formula, space group, case, theory, remark, result, observed
Ta8MoN15, C2/m, -, DFT (r2SCAN), -, calculated band gap E_g 0.53 eV, -
Na2CuSb, Cmcm, -, r2SCAN+rVV10, -, bulk modulus K 29 GPa, -
Co3Al2O6, C2/m, -, r2SCAN+U, -, elastic shear modulus 93 GPa; Young's modulus 235 GPa, -
Zn2TiSnN4, Pmn21, -, DFT (r2SCAN), -, ρ_calc 5.78 g/cc; ΔE vs. competing phases 14 meV atom⁻¹; cohesive energy E_c 4.32 eV atom⁻¹, -
Zr3Os2Cd2, I4/mmm, -, DFT (r2SCAN), -, volume per atom 19.3 Å³/atom, -
C2SF6, P2_1/m, -, r2SCAN+rVV10, -, volume per atom 13.0 Å³/atom, -
RaCu2TiS4, P222_1, (001) surface, r2SCAN+rVV10, -, semilocal IP 2.48 eV; CBM depth below vacuum (semi-local functional) 0.92 eV, -
Ta3Au2C2, R-3m, (0001) surface, DFT (r2SCAN), -, non-dissociative H2O adsorption energy with the r2SCAN functional -0.30 eV, -
ordered ZnSn0.5Ge0.5As2, I-4, -, DFT (r2SCAN), -, elastic shear modulus 39 GPa; Young's modulus 98 GPa, -
CsLi4AlAs2S, Ibam, -, hybrid DFT (HSE06), -, calculated band gap E_g 2.17 eV, -
WCoB, Pnma, H_{i}, DFT (r2SCAN), -, H–host binding energy for a single guest atom -0.98 eV; excess volume of the cell with one added H atom over the pristine cell 2.2 Å^3; change in total magnetization of the cell upon insertion of one H atom 0.00 μ_B, -
BaNbSbO6, P312, -, DFT (r2SCAN), -, elastic shear modulus 38 GPa; Young's modulus 100 GPa, -
Fe5Ge, P-3m1, -, DFT (r2SCAN), -, bulk modulus K 165 GPa, -
Sr3Ni2In3, C2/m, -, DFT (r2SCAN), -, formation energy per atom -0.38 eV atom⁻¹, -
Na2HgCd2Te4, C2/c, -, DFT (r2SCAN), -, volume per atom 31.8 Å³/atom, -
BiMg4Al5Te10, P1, -, r2SCAN+rVV10, -, calculated band gap E_g 2.26 eV, -
Ag8MgAl7O16, C2/m, -, DFT (r2SCAN), -, volume per atom 11.1 Å³/atom, -
CdZn(NH2)F3, Pmn2_1, -, hybrid DFT (HSE06), -, calculated band gap E_g 4.45 eV, -
Li2MgGe, Fm-3m, -, DFT (r2SCAN), -, volume per atom 15.6 Å³/atom, -
RhZnSb, F-43m, (331) surface, r2SCAN+rVV10, -, γ_surf 1.23 J/m², -
V5Ni2Ru, Pmm2, -, DFT (r2SCAN), the magnetic order is undecided, magnetic moment per atom 0.00 μB/atom, -
silicon dioxide, I-42d, -, hybrid DFT (HSE06), -, calculated minimum direct band gap 7.86 eV, "SiO2 (P42/mnm): optical gap 8.75 eV (single crystal, 290 K, optical absorption threshold)"
CaHfO3, R-3, -, DFT (r2SCAN), -, magnetic moment per atom 0.00 μB/atom, -
PbCu15Zn8AlSi7Te32, P1, -, HSEsol, -, volume per atom 26.8 Å³/atom, -